Calculated properties

| Crystal | Space group | Case | Theory | Remark | Result | experiment |
|---|---|---|---|---|---|---|
| Al3N4Ti | I4/mmm, #139 | (1 0 0) facet, 6.2 Å film | optB88-vdW | - | work function 2.45 eV | - |
| CaHg | - | thin film exposing the (110) face, about 10 Å thick | GGA-PBEsol | - | density of states within about 0.2 eV of the Fermi level 0.752 states/eV per atom | - |
| Mn5ZnGa4 | P4/mmm | Ge substituting for Ga (site 1 of 2), 25% Ge | HSE06 hybrid DFT | - | density of states within about 0.4 eV of the Fermi level 0.341 states/eV per atom; spin polarisation near the Fermi level -27.02 %; net spin moment of the cell 20.68 μB; largest spin moment on one atom 4.337 μB | - |
| NbPd8Ti2 | C2/m, #12 | (1 0 0) facet, 13.2 Å film | HSE06 hybrid DFT | - | work function 3.58 eV | - |
| Al6CaPd4 | P-6m2, #187 | platinum-for-palladium substitution (Pt_Pd) (9-fold site), 1 in 12 | GGA-PBEsol | - | substitution energy -0.69 eV | - |
| orthorhombic gallium(III) selenide | - | aluminum-for-gallium substitution (Al_Ga), 1 in 18 | HSE12s | - | theoretical widest gap near the Fermi level 1.703 eV; theoretical gap between filled and empty levels 1.703 eV | undoped Ga2Se3 (phase not stated): band gap = 1.9 eV |
| GaPdSc | P-62m, #189 | (10-10) facet, 12.6 Å film | GGA-PBEsol | - | density of states within about 0.2 eV of the Fermi level 0.691 states/eV per atom | - |
| Cd2Pb4Se5Te | P-3m1, #164 | (10-10) facet, 3.7 Å film | LAK | doubtful: it includes the strain energy of another functional's geometry | surface energy 0.33 J/m² | - |
| Pt2Al | Pnma | - | mBEEF | - | energy of formation -1.00 eV per atom | Pt2Al (Pmma): formation enthalpy = -264 kJ/mol, or -0.9121 eV/atom (quoted from the de Boer 1988 and Pretorius 1991 compilations) |
| AgO2Rb | C2/c, #15 | (1 0 0) facet, 13.1 Å film | HISS | doubtful: it includes the strain energy of another functional's geometry | surface energy 0.42 J/m² | - |
| Au4GaSb2Sn | I4/mmm, #139 | (1 0 0) facet, 8.4 Å film | GGA-PBEsol | - | density of states within about 0.2 eV of the Fermi level 0.474 states/eV per atom | - |
| S3Se3Ta2 | Pm, #6 | - | DFT-LDA | doubtful: it includes the strain energy of another functional's geometry | energy of formation -0.88 eV per atom | - |
| PtRu6 | R-3m, #166 | (11-20) facet, 5.4 Å film | r2SCAN meta-GGA | - | density of states within about 0.2 eV of the Fermi level 1.278 states/eV per atom | - |
| CaCuLaTe3 | P21/m, #11 | (0 1 0) facet, 8.6 Å film | HSEsol | - | electron affinity 3.19 eV | - |
| CoNi2Si4V2 | I4mm, #107 | (1 0 0) facet, 7.5 Å film | r2SCAN meta-GGA | doubtful | surface energy 1.60 J/m² | - |
| CuGe2Pt3Sc3 | P-62m, #189 | (10-10) facet, 11.4 Å film | HSE06 hybrid DFT | - | theoretical band gap 0.00 eV | - |